Within DFT (r2SCAN), tetragonal TmAu4 [No. 87] is found to have an imaginary part of the dielectric constant due to interband transitions at 0.5 eV of 12, an imaginary part of the dielectric constant due to interband transitions at 0.75 eV of 12, an imaginary part of the dielectric constant due to interband transitions at 1 eV of 19, an imaginary part of the dielectric constant due to interband transitions at 1.25 eV of 35, an imaginary part of the dielectric constant due to interband transitions at 1.5 eV of 34 and an imaginary part of the dielectric constant due to interband transitions at 2 eV of 23.
Within hybrid DFT (HSE06), Sr3InO [C2/c] is found to have a calculated band-gap energy (incl. SOC) of 0.00 eV.
Within r2SCAN+rVV10, triclinic Sn2H3CPO3Cl2 [No. 2] is found to have a mh* (10° from b*) of 1.0 mₑ, a hole effective mass at 12° from [10−1] of 4.0 mₑ and a mh* (29° from a) of 7.3 mₑ.
Within DFT (r2SCAN), Ba5Ho8Zn4O21 [I4/m] is found to have an average net Bader charge per Ba atom of 1.53 e, an average net Bader charge per Ho atom of 2.14 e, an average net Bader charge per Zn atom of 1.23 e and an average net Bader charge per O atom of -1.42 e.
monoclinic CuNbTe2 [No. 11] was studied in DFT (r2SCAN), where its elastic modulus c44 equals 55.6 GPa, its elastic modulus c55 equals 39.9 GPa, its elastic modulus c66 equals 34.9 GPa, its elastic modulus c15 equals 17.8 GPa, its elastic modulus c25 equals 7.1 GPa and its elastic modulus c35 equals 3.1 GPa.
tetragonal Mg2NbGa4 [No. 139] was studied in DFT (r2SCAN), where its imaginary part of the dielectric constant due to interband transitions at 3 eV equals 22 and its imaginary part of the dielectric constant due to interband transitions at 5 eV equals 7.6.
BiCuP2Se6 [R-3] was studied in hybrid DFT (HSE06), where its calculated direct band gap equals 2.17 eV, its calculated band-gap energy (incl. SOC) equals 1.62 eV and its calculated lowest direct energy gap with spin–orbit effects equals 1.80 eV. When BiCuP2Se6 (P-31c) is measured, the band gap is 1.2 eV (powder, 295 K, diffuse reflectance).
The 99Ru Mössbauer spectrum of tetragonal Zr5Ru4In [No. 123] was studied in DFT (r2SCAN), where its ⟨δ⟩ relative to Ru metal equals -0.02 mm/s.
Within DFT (r2SCAN), tetragonal MgPd9Bi2 [No. 123] is found to have an imaginary part of the dielectric constant due to interband transitions at 0.5 eV of 44, an imaginary part of the dielectric constant due to interband transitions at 0.75 eV of 59, an imaginary part of the dielectric constant due to interband transitions at 1 eV of 56, an imaginary part of the dielectric constant due to interband transitions at 1.25 eV of 42, an imaginary part of the dielectric constant due to interband transitions at 1.5 eV of 41 and an imaginary part of the dielectric constant due to interband transitions at 2 eV of 36.
triclinic C24H26N4O14Zn [No. 2] was studied in r2SCAN+rVV10 shifted to the HSE06 gap, where its photon energy hν at the 1 per micron onset of direct absorption equals 3.00 eV, its calculated onset energy in excess of the band gap Eg equals 0.01 eV, its photon energy hν at the 10 per micron onset of direct absorption equals 3.85 eV, its 589 nm absorption coefficient due to k-conserving transitions equals 0.00 per μm and its maximum theoretical PV efficiency for a 0.5-micrometer-thick absorber (direct absorption only) equals 2.9 %.
Within DFT (r2SCAN), tetragonal Sr2Mg4SnGe3 [No. 115] is found to have a R(450 nm) of 52 %, a R(550 nm) of 43 %, a R(633 nm) of 39 % and a R(650 nm) of 38 %.
Within hybrid DFT (HSE06), monoclinic CuScF5 [No. 15] is found to have a calculated direct band gap of 5.15 eV.
orthorhombic CeEuF6 [No. 38] was studied in DFT (r2SCAN), where its mean atomic volume equals 13 Å³ per atom.
orthorhombic CaRuGa2 [No. 62] was studied in DFT (r2SCAN), where its average interband ε₂ between 800 and 2500 nm equals 28.
cubic ScFe5 [No. 216] was studied in DFT (r2SCAN), where its magnetization equals 1.68 T and its Fermi-level spin polarization equals 25 %.
Within DFT (r2SCAN), monoclinic Ba2Pd6GeSb [No. 12] is found to have a lightness in the CIE L*a*b* color space of 76, an a* coordinate in CIELAB color space of 0.00, a b* of -1 and a CIELAB chroma C* of 1.